How well do first-principles methods describe Ba6Mn5O16 (Cmce)?

Volume
- calculated, r²SCAN+rVV10: 13.68 Å³/atom
- calculated, r²SCAN+U: 13.99 Å³/atom
- expt.: 13.88 Å³/atom (diffraction)